DFT results

Compound  Symmetry  Case  Functional  Remark  Static k value  measured
K2Sb2Al2O7  P-3m1, No. 164  +1.2% shear, axes [1-100] and [0001]  r2SCAN+D3(BJ)-ATM  -  7.0  -
AlN  F-43m  -  DFT (PBE)  -  8.7  AlN (F-43m): static permittivity 8.07 (film, from the ellipsometric dielectric function)
calcium titanium trioxide  P4mm, No. 99  constrained to the SrTiO3 lattice  r2SCAN meta-GGA  doubtful: two programs disagree under PBEsol  324.3  unstrained CaTiO3 (Pnma): static permittivity 160 (ceramic, microwave frequency)
strontium titanium trioxide  Amm2, No. 38  under biaxial strain of -1% in the (010) plane  DFT (PBE)  -  169.2  unstrained SrTiO3 (cubic, Pm-3m): static permittivity 320 (298 K)
SnSiO4  F-43m  -  DFT (PBEsol)  -  4.4  -
zinc-blende aluminium arsenide  -  -  DFT (PBE)  -  11.6  static permittivity 10.06 (300 K)
ordered Ga0.5Al0.5P  P3m1, No. 156  -1% [11-20] uniaxial strain  DFT (PBEsol)  -  11.5  -
Se  P3121  +1.5% biaxial strain in the (0001) plane  PBE+D3(BJ)  doubtful  22.4  unstrained Se (hexagonal (grey, metallic), P3121): static permittivity 8.5 (at 3.3 cm wavelength)